crystal & symmetry & method & result & lab value \\
\hline
TbB$_2$C$_2$ & P4/mbm & r²SCAN & volume 10 Å³/atom & volume = 10.29 Å³/atom (diffraction) \\
Ac$_5$TlAl$_5$ intermetallic & P$\bar{6}$m2 & r²SCAN & volume-normalised absorption cross-section of a small spherical particle in water over 400–700 nm 12 μm²/μm³; volume-normalised absorption cross-section of a small spherical particle in water over 700–1350 nm 3.9 μm²/μm³ & - \\
TlPuGeO5 & P-1 & r²SCAN & magnetisation μ$_{0M}$ 0.29 T & - \\
calcium lanthanum rhodium oxide Ca$_3$LaRhO$_6$ & R$\bar{3}$c & r²SCAN & in-plane (ab) electron effective mass 4.3 m_0; m$_e$* along c 3.8 m_0 & - \\
Ta$_5$Cr$_4$Fe intermetallic & P4/mmm & r²SCAN & magnetic moment per atom 0.0 μB per atom & - \\
Zr$_2$PtGa$_3$ intermetallic & Fmmm & r²SCAN & shortest Pt–Ga distance 2.49 angstrom; shortest Zr–Ga distance 2.94 angstrom; shortest Zr–Pt distance 2.95 angstrom & - \\
CaBiOsO6 & P-31c & r²SCAN & density of states at the Fermi energy including spin-orbit interaction 0.34 per eV per atom & - \\
sodium aluminum uranium oxide NaAlUO$_5$ & C2/c & r²SCAN & 3p orbital population per Al atom (occupied states) 0.6; occupied Al 3p band center relative to the valence band maximum -2.96 eV; 6d orbital population per U atom (occupied states) 1.7; occupied U 6d band center relative to the valence band maximum -3.12 eV; 5f orbital population per U atom (occupied states) 2.4; occupied U 5f band center relative to the valence band maximum -1.86 eV & - \\